How well do first-principles methods describe RbNdTe2 (R-3m)?

Volume
- calculated, PBEsol: 37.99 Å³/atom
- calculated, PBE: 40.17 Å³/atom
- calculated, r2SCAN: 39.85 Å³/atom
- calculated, r2SCAN+rVV10: 38.85 Å³/atom
- calculated, MACE-MPA-0 (machine-learned potential): 40.5 Å³/atom
- calculated, SevenNet-l3i5 (machine-learned potential): 40.35 Å³/atom
- experiment: 38.70 Å³/atom (diffraction)

Lattice constant a
- calculated, PBEsol: 4.573 Å
- experiment: 4.598 Å (diffraction)

Lattice constant c
- calculated, PBEsol: 25.17 Å
- experiment: 25.365 Å (diffraction)